Compound  Space group  System  Functional  Volume [Å³ per atom]  measured
Mo1 Ru1  P-3m1  -  DFT-PBEsol  14.4  -
Cd2SSe  R3m  -  Stillinger-Weber (force field)  26.2  -
ordered Mg0.5Zn0.5O  P3m1  -1.5% biaxial strain in the (11-20) plane  PET-MAD-S 1.6 (machine-learned potential)  11.6  -
CrFeZnGa  P4mm  -  SevenNet-0 (machine-learned potential)  12.9  -
As2 Ga1 In2 Sb1  I-4m2  -  PBE+D3(BJ)  28.6  -
CoCu  P3m1  -  DFT-PBEsol  10.9  -
ordered Cd0.5Hg0.5Te  P3m1  at 1.5 GPa  revPBE+U  36.3  -
ordered CdSe0.5Te0.5  Cm  -2% biaxial strain in the (001) plane  bond-order (force field)  29.9  -
Na1 S4 Sc1 Y2  C2/m  -3% uniaxial strain along [010]  DFT-PBE  20.3  -
Ge1 Hf1 O8 Zr2  Pmm2  -  PET-OMat-S (machine-learned potential)  11.3  -
Cd2 Mg1 Te3  I-4m2  -  DFT-PBE  35.4  -
C1 O4 Si1  P2_1  -  SevenNet-0 (machine-learned potential)  11.1  -
Pd1 Pt1 Si2  Pmc2_1  +1% biaxial strain in the (001) plane  DFT-PBEsol  14.9  -
Ge3Si11  Imm2  at 1.5 GPa  DFT-PBEsol  20.2  -
HfZrTiO6  Imm2  -  DFT-r2SCAN  10.3  -
SiGe5N8  Pm  +1.5% biaxial strain in the (001) plane  DFT-PBEsol  12.2  -
Co4 Nb1 W1  F-43m  -  DFT-PBEsol  11.9  -
Pt2Ni6GeSi7  Pm  at 15 GPa  DFT-PBE  12.2  -
Ge2 Ta1 Ti1  Pmm2  +3.6% biaxial strain in the (001) plane  DFT-PBEsol  16.6  -
ordered Ge1.5Si1.5N4  P-6  -  PET-MAD-S 1.6+D3(BJ) (machine-learned potential)  11.2  -
Al2 C3 Hf5  R-3m  -  PET-OMAD-S (machine-learned potential)  15.5  -
Ge3Si2  R3m  -  DFT-PBE  22.3  -
Nb1 O8 Ta2 W1  C2/m  -2.4% biaxial strain in the (001) plane  PET-OMat-S (machine-learned potential)  12.1  -
ordered Ge0.5Si0.5O2  C222_1  -  SevenNet-0 (machine-learned potential)  16.1  -
Ba2 Cu3 O8 Y1  P4/mmm  -  DFT-r2SCAN  12.3  -
Ag2 Cu4 Ni1 Pt1  P4/mmm  +2.4% biaxial strain in the (001) plane  PET-OMAD-S (machine-learned potential)  13.2  -
Ba1 Hg1  Pm-3m  -1% biaxial strain in the (001) plane  DFT-PBE  36.9  -
ordered GaTe0.25Se0.25S0.5  P3m1  -0.8% biaxial strain in the (0001) plane  PBE+D3(BJ)  24.1  -
Al1 In5 N6  P31m  -  PET-OMAD-S (machine-learned potential)  14.5  -
titanium difluoride  Fm-3m  -  DFT-PBEsol  11.0  volume = 11.42 Å³/atom (diffraction)
Ag1 F6 In1 Rb2  Fm-3m  -  PET-OMat-S (machine-learned potential)  18.8  -
ordered TiGe0.5Si1.5  C222  -0.75% uniaxial strain along [001]  DFT-PBE  14.6  -